Calculations on the hexagonal CsNaLu$_{2}$Te$_{4}$ (0001) surface (P6$_{3}$/mmc, hexagonal) with r2SCAN+rVV10 (remark: about 1.8 eV more on a face of like energy) yield an ionisation potential from a semi-local functional of 1.28 eV and a semilocal EA of -0.25 eV.
With r2SCAN+rVV10, we obtain for the (100) surface of RaSrSi2N4 (P21/c) an ionisation potential from a semi-local functional of 1.02 eV and a semilocal EA of -2.07 eV.
With r2SCAN+rVV10, we obtain for the rhombohedral LaTh$_{2}$ON$_{3}$ (0001) surface (R-3m, rhombohedral) an ionisation potential from a semi-local functional of 3.64 eV and a semilocal EA of 2.01 eV.
Calculations on the rhombohedral MnSeO$_{4}$ (0001) surface (R-3, rhombohedral) with r2SCAN+U+rVV10 yield an ionisation potential from a semi-local functional of 8.91 eV and a semilocal EA of 6.26 eV.
Calculations on the tetragonal NaMg$_{2}$AlTe$_{4}$ (101) surface (I-42m, tetragonal) (against: water) with r2SCAN+rVV10 (remark: about 0.3 eV more on a face of like energy) yield an ionisation potential from a semi-local functional of 5.77 eV and a semilocal EA of 2.91 eV.
With r2SCAN+rVV10, we obtain for the rhombohedral YScN$_{2}$ (10-14) surface (R-3m, rhombohedral) an ionisation potential from a semi-local functional of 3.55 eV and a semilocal EA of 3.18 eV.
Calculations on the orthorhombic Cs$_{2}$SiAs$_{2}$ (001) surface (Ibam, orthorhombic) (atoms: as cut) with r2SCAN+rVV10 yield an ionisation potential from a semi-local functional of 3.78 eV and a semilocal EA of 2.40 eV.
With r2SCAN+rVV10, we obtain for the tetragonal PbF$_{3}$ (102) surface (P4$_{2}$/mcm, tetragonal) an ionisation potential from a semi-local functional of 8.52 eV and a semilocal EA of 5.90 eV.
Calculations on the rhombohedral ordered BaSe$_{0.5}$S$_{0.5}$ (10-14) surface (R-3m, rhombohedral) with r²SCAN yield an ionisation potential from a semi-local functional of 4.54 eV and a semilocal EA of 2.12 eV.
Calculations on the monoclinic BiIn$_{3}$S$_{6}$ (001) surface (C2/m, monoclinic) with r2SCAN+rVV10 yield an ionisation potential from a semi-local functional of 6.54 eV and a semilocal EA of 5.14 eV.
Calculations on the hexagonal LiBC (11-20) surface (P6$_{3}$/mmc, hexagonal) with r2SCAN+rVV10 (remark: about 0.9 eV more on a face of like energy) yield an ionisation potential from a semi-local functional of 3.90 eV and a semilocal EA of 2.83 eV.
Calculations on the monoclinic La$_{2}$GaN$_{3}$ (010) surface (C2/c, monoclinic) (atoms: as cut) with r2SCAN+rVV10 yield an ionisation potential from a semi-local functional of 2.47 eV and a semilocal EA of 0.41 eV.
With r²SCAN, we obtain for the orthorhombic perovskite ScAlO$_{3}$ (112) surface (against: SiC) an ionisation potential from a semi-local functional of 7.65 eV and a semilocal EA of 2.41 eV.
Calculations on the (100) surface of BaSn2O5 (C2/c) with r²SCAN yield an ionisation potential from a semi-local functional of 3.92 eV and a semilocal EA of 1.83 eV.
With r²SCAN, we obtain for the monoclinic BiScO$_{4}$ (11-1) surface (P2/c, monoclinic) (remark: a learned potential puts a cut that couldn't be used 0.09 J/m² lower) an ionisation potential from a semi-local functional of 7.72 eV and a semilocal EA of 6.05 eV.
Calculations on the cubic CdTe (111) surface (Pm-3n, cubic) with r2SCAN+rVV10 yield an ionisation potential from a semi-local functional of 5.27 eV and a semilocal EA of 4.12 eV. Measurements on CdTe (F-43m) find an ionisation energy of 5.7 eV and an electron affinity of 4.28 eV.
With r2SCAN+rVV10, we obtain for the tetragonal Ge$_{11}$Se$_{20}$F$_{4}$ (001) surface (P-4, tetragonal) an ionisation potential from a semi-local functional of 7.41 eV and a semilocal EA of 5.48 eV.
Calculations on the orthorhombic Ca$_{3}$Hf$_{2}$O$_{7}$ (100) surface (Cmc2$_{1}$, orthorhombic) with r²SCAN yield an ionisation potential from a semi-local functional of 4.98 eV and a semilocal EA of -0.06 eV.
With r2SCAN+rVV10, we obtain for the rhombohedral TlBO$_{3}$ (10-14) surface (R-3c, rhombohedral) an ionisation potential from a semi-local functional of 7.19 eV and a semilocal EA of 5.94 eV.
With r2SCAN+rVV10, we obtain for the trigonal GaPHF (0001) surface (P-3m1, trigonal) (remark: about 4.8 eV more on a face of like energy) an ionisation potential from a semi-local functional of 4.70 eV and a semilocal EA of 2.43 eV.
With r2SCAN+rVV10, we obtain for the tetragonal Cu$_{2}$BeSiS$_{4}$ (112) surface (I-4, tetragonal) (against: water) (remark: from the mean of two faces 0.9 eV apart; a learned potential puts a cut that couldn't be used 0.11 J/m² lower) an ionisation potential from a semi-local functional of 6.37 eV and a semilocal EA of 4.26 eV.
Calculations on the orthorhombic VSbO$_{2}$F$_{6}$ (010) surface (Amm2, orthorhombic) with r2SCAN+rVV10 yield an ionisation potential from a semi-local functional of 10.26 eV and a semilocal EA of 6.71 eV.
Calculations on the monoclinic Cs$_{6}$Tl$_{2}$YTe$_{4}$F$_{23}$ (100) surface (C2/m, monoclinic) with r2SCAN+rVV10 yield an ionisation potential from a semi-local functional of 5.36 eV and a semilocal EA of 2.55 eV.
With r2SCAN+rVV10, we obtain for the monoclinic Zn$_{2}$Sb(BO$_{3}$)$_{3}$ (100) surface (C2/c, monoclinic) an ionisation potential from a semi-local functional of 7.67 eV and a semilocal EA of 4.62 eV.
Calculations on the (100) surface of Ba2BiScO6 (Fm-3m) (against: water) with r2SCAN+rVV10 (remark: from the mean of two faces 1.6 eV apart; about 1.2 eV more on a face of like energy) yield an ionisation potential from a semi-local functional of 5.05 eV and a semilocal EA of 2.62 eV.
With r2SCAN+rVV10, we obtain for the hexagonal Li$_{2}$ZnO$_{2}$ (0001) surface (P6$_{3}$/mmc, hexagonal) (remark: from the mean of two faces 2.1 eV apart; the crystal distorts in a learned potential) an ionisation potential from a semi-local functional of 5.01 eV and a semilocal EA of 2.79 eV.
With r2SCAN+rVV10, we obtain for the orthorhombic K$_{3}$Mn$_{2}$H$_{2}$Cl$_{5}$ (001) surface (Immm, orthorhombic) (against: CdTe) an ionisation potential from a semi-local functional of 3.94 eV and a semilocal EA of 1.17 eV.
With r²SCAN, we obtain for the trigonal Li$_{6}$O$_{2}$Te (10-11) surface (P-31m, trigonal) an ionisation potential from a semi-local functional of 4.61 eV and a semilocal EA of 1.33 eV.
Calculations on the tetragonal K$_{2}$Zn$_{21}$Se$_{22}$ (001) surface (P-4m2, tetragonal) with r2SCAN+rVV10 yield an ionisation potential from a semi-local functional of 1.61 eV and a semilocal EA of -0.06 eV.
With r²SCAN, we obtain for the monoclinic Nd$_{4}$Si$_{2}$PO$_{8}$Cl (110) surface (P2$_{1}$/m, monoclinic) (remark: 4f levels left out) an ionisation potential from a semi-local functional of 4.43 eV and a semilocal EA of 1.91 eV.
With r2SCAN+rVV10, we obtain for the rhombohedral LiAuF$_{6}$ (01-12) surface (R-3, rhombohedral) an ionisation potential from a semi-local functional of 9.99 eV and a semilocal EA of 7.36 eV.
Calculations on the orthorhombic Ti$_{2}$VFe$_{6}$AlSi$_{2}$ (010) surface (Immm, orthorhombic) with r2SCAN+rVV10 yield an ionisation potential from a semi-local functional of 4.54 eV and a semilocal EA of 3.93 eV.